Q: What does rVV10 give for SnSe2 [R-3m] (at 4.5 GPa)?
A: The volume is 25 Å³ per atom.
Experiment gives SnSe2 (P-3m1) at ambient pressure a volume of 25.73 Å³/atom (diffraction).

Task: estimate the DFT (r2SCAN) result for ordered Sc0.5In0.5N [Pmma].
Answer: mean electron effective mass 0.26 electron masses

Q: What does hybrid DFT (HSE06) give for the magnesium cadmium sulfide MgCd5S6 [Cm] ((010) plane strained biaxially by -1.2%)?
A: The calculated band gap is 2.4 eV.

Task: estimate the MACE-MPA-0 (machine-learned potential) result for Li2V2SeS5 [P1].
Answer: volume 24 Å³ per atom